First-principles data

Compound, Space group, System, Method, Theoretical electronic band gap [eV], observed
Ta5W4Ru, "P4/mmm, #123", "(110) surface plane, 6.8 Å film", r2SCAN+SOC, 0.00, -
Cs2ThH2S4, "P-1, #2", "(110) surface plane, 9.8 Å film", HSE12s, 3.57, -
WMo3, "Fm-3m, #225", -, MS-PBEl, 0.00, -
Ca2PtAu, "P21/m, #11", "(110) surface plane, 10.2 Å film", r2SCAN+SOC, 0.00, -
HfNb2Sn, P21/m, "(010) surface, 7.2 Å film", r2SCAN+D3(BJ)+SOC, 0.00, -
Rh2NiGe, "Fm-3m, #225", "(110) surface plane, 6.2 Å film", vdW-DF-C09, 0.00, -
Sc4FeBi, "C2/c, #15", -, optB88-vdW, 0.00, -
SbAlTe3, "P-1, #2", -, HSE06 hybrid DFT, 0.29, -
HgZn2S3, -, "(11-20)-oriented slab, about 8 Å thick (on the ordered crystal's own axes)", r2SCAN meta-GGA, 1.99, -
cubic boron monoarsenide, -, "(110) surface plane, 16.9 Å film", r2SCAN meta-GGA, 0.55, "BAs (cubic, F-43m): band gap 2.1 eV (single crystal, (110) face, approximate, interior of cleaved surface, p-type, possible tip-induced band bending, scanning tunnelling spectroscopy)"
La2CoSi, R3m, "(11-20) surface, 6.1 Å film", r2SCAN meta-GGA, 0.00, -
Zr3Hf2TiPd6, Cmmm, -, HSE06 hybrid DFT, 0.00, -
GdPdBi, -, "(110)-oriented slab, about 12 Å thick, with Y for the outermost Gd", HSE06 hybrid DFT, 0.00, -
TlCdSb, -, "(010)-oriented slab, about 10 Å thick, with Hg for the outermost Tl", HISS+SOC, 0.00, -
TiAs (titanium monoarsenide), "P213, #198", "(001) surface plane, 5.0 Å film", HSE06 hybrid DFT, 0.00, "bulk TiAs (P63/mmc): band gap 0 eV (metallic, no gap)"
HfPd2Au, "P4/mmm, #123", -, DFT (PBEsol), 0.00, -
InAlS2, "Pnma, #62", -, HSE06 hybrid DFT, 1.36, -
Mg2CuNiGe2, -, "(010)-oriented slab, about 12 Å thick ({001} on the underlying tetragonal axes), with In for the outermost Mg", r2SCAN meta-GGA, 0.00, -
Mg3ZnO4, "Imm2, #44", "(100) surface plane, 3.5 Å film", HISS, 4.51, -
NiTa2F12, "P-1, #2", "nanosheet, 1 layer", LDA+U, 4.12, -
Heusler ScPd2In, Fm-3m, "(110) surface, 4.6 Å film", HISS, 0.00, -
SrTeF6, "C2/m, #12", "(100) surface plane, 13.4 Å film", DFT (PBEsol), 4.43, -
PdTeI, P42/mmc, "(001) surface, 5.6 Å film", HSE06 hybrid DFT, 0.00, -
Pd6Zn2B, -, "(111)-oriented slab, about 9 Å thick (on the ordered crystal's own axes), with Ni for the outermost Pd", HSE12s, 0.00, -